{"compound": "Ni4ZrCe", "space_group": "F-43m, cubic", "system": "(001)-plane biaxial strain: -3%, cell clamped out of plane", "method": "DFT-PBEsol", "remark": "doubtful", "energy relative to the unstrained structure [meV/atom]": 29.97}
{"compound": "NbSeI2", "system": "nanosheet, in-plane strain: +1.2%, biaxial", "method": "DFT-PBE", "conduction band minimum below the vacuum level [eV]": 4.5}
{"compound": "YIn3Sc4N8", "space_group": "Pm, monoclinic", "method": "mBJ", "electron effective mass m* [m0]": 0.60}
{"compound": "CoIr7Sc4", "space_group": "C2/m, monoclinic", "method": "BLYP", "remark": "doubtful: it includes the strain energy of another functional's geometry", "ΔH_f [eV atom⁻¹]": -0.8}
{"compound": "Bi2FeAlO6", "space_group": "P4/mmm", "method": "DFT-r2SCAN", "density of states within about 0.2 eV of the Fermi energy [states/eV per atom]": 0.119, "near-E_F spin polarization [%]": -28.57, "largest single-site spin moment (m_max) [μB]": 3.981}
{"compound": "CoMnP", "space_group": "Pnma, orthorhombic", "system": "(001) plane strained biaxially by -1.5%", "method": "DFT-PBE", "distance from phosphorus to the furthest atom in its first coordination sphere [Å]": 2.498, "strain perpendicular to the (001) plane [%]": 1.081}
{"compound": "FeNbSb", "space_group": "F-43m, cubic", "method": "r²SCAN+rVV10", "G_VRH [GPa]": 90.64, "polycrystalline Young's modulus (Hill) [GPa]": 233.1, "c11 [GPa]": 347.2, "c12 [GPa]": 98.67, "c44 [GPa]": 73.23}
{"compound": "AlIn2P2Sb", "space_group": "P3m1, trigonal", "method": "PET-MAD-S 1.6 (machine-learned potential)", "mean atomic volume [Å³/atom]": 27}
{"compound": "HfSTe", "system": "sheet", "method": "PBEsol+SOC", "WF [eV]": 5.2}
{"compound": "MoW2Se6", "system": "nanosheet", "method": "DFT-PBE", "conduction band minimum below the vacuum level [eV]": 3.5}
{"compound": "NbTaLiAgO6", "space_group": "R3, rhombohedral", "method": "MACE-MPA-0 (machine-learned potential)", "ΔH_f [eV atom⁻¹]": -2.4}
{"compound": "fluorite-type SrCl2", "space_group": "Fm-3m", "system": "+2% biaxial strain in the (001) plane", "method": "HSE06+D3(BJ)-ATM", "calculated lowest direct band-gap energy E_dir [eV]": 6.683, "experiment": "unstrained SrCl2 (Fm-3m): band gap = 7.5 eV"}
{"compound": "rhombohedral Bi2Se3", "space_group": "R-3m", "system": "-2% biaxial strain in the (0001) plane", "method": "optB88-vdW", "calculated lowest direct band-gap energy E_dir [eV]": 0.462, "experiment": "unstrained Bi2Se3 (R-3m): band gap = 0.3 eV (298 K)"}
{"compound": "ZnIn2Te4", "space_group": "I-4", "system": "at 3 GPa", "method": "PBE+D3(BJ)", "harmonic average of the effective mass of holes over crystal directions [m0]": 0.162}
{"compound": "Ni2PAsS2", "space_group": "P21, monoclinic", "system": "(001) plane strained biaxially by +1%", "method": "DFT-PBE", "density of states within about 0.4 eV of the Fermi energy [states/eV per atom]": 0.512, "energy relative to the unstrained structure [meV/atom]": 2.027, "average in-plane normal stress (+ tensile, − compressive) [GPa]": 2.197}
{"compound": "KO4I", "space_group": "I41/a", "method": "DFT-r2SCAN", "mean atomic volume [Å³/atom]": 17, "experiment": "volume = 17.49 Å³/atom (diffraction)"}
{"compound": "MgI2O6", "space_group": "P21, monoclinic", "system": "+6.75% [010]/[001] shear strain", "method": "DFT (LDA)", "remark": "doubtful", "harmonic average of the effective mass of holes over crystal directions [m0]": 2.360}
{"compound": "NbTaY2O8", "space_group": "P2, monoclinic", "system": "at 4 GPa", "method": "HSE06@PBE", "calculated band gap [eV]": 5.6}
{"compound": "GaCo2La", "space_group": "Pnma, orthorhombic", "method": "DFT-PBE", "largest single-site spin moment (m_max) [μB]": 0.000}
{"compound": "TiHfGe2Si2", "space_group": "F222, orthorhombic", "system": "(010)-plane biaxial strain: +1.6%, cell clamped out of plane", "method": "DFT-PBE", "density of states within about 0.2 eV of the Fermi energy [states/eV per atom]": 0.369, "energy relative to the unstrained structure [meV/atom]": 8.858, "average in-plane normal stress (+ tensile, − compressive) [GPa]": 5.498}
{"compound": "anatase TiO2", "space_group": "I41/amd", "system": "+2.4% uniaxial strain along [001], other dimensions held", "method": "DFT-PBEsol", "wavenumber of the lowest-lying optical phonon at the Brillouin zone centre (negative if imaginary) [1/cm]": 126.4}
{"compound": "Bi2Cd3", "space_group": "Pn-3m, cubic", "method": "LAK", "remark": "doubtful", "density of states within about 0.2 eV of the Fermi energy [states/eV per atom]": 0.304}
{"compound": "KCdF3", "space_group": "Pm-3m", "system": "on the lattice of KZnF3", "method": "WC", "bulk modulus [GPa]": 179}
{"compound": "AlInO3", "space_group": "R3m, rhombohedral", "system": "(10-10) plane strained biaxially by -2.25%", "method": "HSE06@PBE", "calculated lowest direct band-gap energy E_dir [eV]": 4.022}